Within r2SCAN meta-GGA, CuCa2GaSe4 in I-42m is found to have a computed Eg^dir of 1.254 eV.

In2AlP2As in P3m1 was studied in DFT (PBEsol), where its electron effective mass equals 0.07 mₑ.

In experiments on ZnSnO3 (R3c), a = 5.262, c = 14.003 Å (powder). LN-type ZnSnO3 was studied in DFT (PBEsol), where its lattice constant a equals 5.283 Å and its lattice parameter c equals 14.01 Å.

LiBSe2 in P3m1 (+1.5% biaxial strain in the (0001) plane) was studied in MACE-MPA-0 (machine-learned potential), where its E(ε) − E(0) equals 2.173 meV per atom and its average in-plane stress (σxx + σyy)/2 (tensile > 0) equals 1.200 GPa.

MgAlSe2I in P2/m was studied in DFT (PBEsol), where its lowest optical-branch frequency at the BZ center (negative for an imaginary mode) equals 39.07 cm^-1, its ⟨ε∞⟩ equals 6.636 and its mean long-wavelength refractive index equals 2.576.

MgCdSiGeO6 in R3 was studied in DFT (PBE), where its electron effective mass equals 0.31 mₑ.

Within DFT (PBEsol), ZrZn3 in Pm-3m is found to have a computed electronic band gap of 0.00 eV.

As measured, FeGe (P6/mmm) has an ordered moment of 1.5 μB (B35-type hexagonal kagome (CoSn type), single crystal, for Fe, neutron scattering). hexagonal FeGe in P6/mmm was studied in DFT-LDA, where its density of electronic states g(E) within roughly 0.2 eV on either side of the Fermi level equals 0.839 states/eV per atom, its spin polarisation of the electronic states near the Fermi level equals -62.40 % and its max. atomic spin moment ms equals 1.199 μ_B.

MgCdZn4O6 in Cm (-0.8% uniaxial strain along [010]) was studied in DFT (PBE), where its average volume per atom equals 13.0 Å³/atom.

Ga3P2As in P3m1 (on the lattice of Al3P2As) was studied in PBE0, where its computed Eg^dir equals 2.962 eV.

In experiments on Ti3Al (P63/mmc), the volume is 16.72 Å³/atom (300 K, diffraction). Within EAM (force field), Ti3Al in P6_3/mmc is found to have an average volume per atom of 17.2 Å³/atom.

Within SCAN, CdMnSe2 in R3m is found to have a max. atomic spin moment ms of 4.460 μ_B.

A sheet of InB2N3 (+1.5% uniaxial strain in its plane, at right angles to a shortest lattice vector) was studied in DFT-LDA, where its E(ε) − E(0) equals 4.051 meV per atom and its in-plane uniaxial stress (+ tensile, − compressive) equals 2.540 N/m.

Within GFN1-xTB (tight binding), ordered AlP0.375As0.625 in R3m is found to have a stiffness matrix element C44 of 26.95 GPa.

BaSrTi2O6 in P4mm was studied in DFT (PBE), where its average volume per atom equals 12.9 Å³/atom.

Within r2SCAN meta-GGA, ZnS in P3m1 (+1.6% uniaxial strain along [1-100]) is found to have an E(ε) − E(0) of 1.506 meV per atom and a uniaxial stress (tension positive) of 1.610 GPa.

Measurements on unstrained CuCl (F-43m) find a highest zone-centre phonon of 166 cm⁻¹ (4.2 K, inelastic neutron scattering). zinc-blende CuCl (+2% uniaxial strain along [001]) was studied in MACE-MPA-0 (machine-learned potential) (remark: without LO-TO splitting), where its top zone-centre optical mode equals 146 cm^-1.

Within HSE06@PBE, Ga2Al2PAs3 in P-4m2 (+0.5% biaxial strain in the (001) plane) is found to have a computed Eg^dir of 1.913 eV.

Co2HfSi2 in I4/mmm was studied in DFT-LDA, where its density of electronic states g(E) within roughly 0.2 eV on either side of the Fermi level equals 0.497 states/eV per atom.

Sr3SnSe in P3m1 was studied in r2SCAN meta-GGA, where its formation energy per atom equals -1.04 eV per atom.

WMoN in P2/m (+1.5% shear strain between [010] and [100]) was studied in LAK, where its density of electronic states g(E) within roughly 0.2 eV on either side of the Fermi level equals 0.518 states/eV per atom.

Within DFT (PBE), KLaSn2O6 in Amm2 (+2% biaxial strain in the (010) plane, other dimensions held) is found to have a computed Eg^dir of 1.221 eV.

Experiment gives unstrained ScS (Fm-3m) a volume of 17.23 Å³/atom (diffraction). NaCl-type ScS (-1.5% biaxial strain in the (110) plane) was studied in DFT (PBEsol), where its average volume per atom equals 16.8 Å³/atom.

Within WC, TiNbO4 in I-4m2 (-1.6% uniaxial strain along [110]) is found to have an average volume per atom of 12.2 Å³/atom.